DFT results

We ran MACE-MPA-0 (machine-learned potential) on SrSc2HfO6 (R3) and found that its second-order elastic constant C44 is 59.91 GPa, its Poisson's ratio ν_H in the Hill approximation is 0.292, its polycrystalline longitudinal elastic wave velocity v_l is 6.262 km/s, its polycrystalline shear wave velocity is 3.392 km/s and its Debye temperature (elastic) is 476.6 K.
We ran r2SCAN-L on Sr2Au3Si (R-3m) and found that its electronic density of states near the Fermi level (within about 0.2 eV) is 0.381 states/eV per atom.
When silver diphosphide (P21/c) is calculated with GW (G0W0@r2SCAN), the calculated VBM–CBM gap is 1.1 eV.
We ran MACE-MPA-0 (machine-learned potential) on Ba2GaTaO6 (Fm-3m) and found that its G_H is 78.33 GPa, its E_VRH is 199.3 GPa, its second-order elastic constant C11 is 214.7 GPa, its second-order elastic constant C12 is 111.1 GPa, its second-order elastic constant C44 is 103.4 GPa and its Poisson's ratio ν_H in the Hill approximation is 0.272.
We ran LDA on YFeSi (P4/nmm) and found that its V/N is 17 Å³ per atom.
We ran MACE-MPA-0 (machine-learned potential) on ScY2AlN4 (I-4) and found that its G_H is 28.73 GPa, its E_VRH is 79.82 GPa, its second-order elastic constant C11 is 140.1 GPa, its second-order elastic constant C12 is 117.8 GPa, its second-order elastic constant C13 is 108.9 GPa and its second-order elastic constant C33 is 131.3 GPa.
When GeSb4Se7 (P-3m1) is calculated with rVV10, the second-order elastic constant C44 is 27.55 GPa and the Poisson's ratio ν_H in the Hill approximation is 0.248.
When Zr2Co (I4/mcm) is calculated with HSE, the ΔH_f is 0.0 eV per atom. In experiments on it, the formation enthalpy is -79.19 kJ/mol (298 K, direct synthesis calorimetry).
We ran B1WC on Ga2Se2Te (I41md) and found that its calculated VBM–CBM gap is 2.6 eV.
We ran PET-MAD-S 1.6 (machine-learned potential) on Ba2Zn2SiGe (P-6m2) and found that its K_0 is 48 GPa.
We ran EAM (force field) on Fe2Cu3 (I4/mmm) and found that its V/N is 12 Å³ per atom.
We ran GGA-PBEsol on CdGa2Se2Te2 (C2) (keeping the MgGa2Se2Te2 lattice) and found that its lowest zone-centre optic mode frequency (negative when imaginary) is 51.51 cm^-1.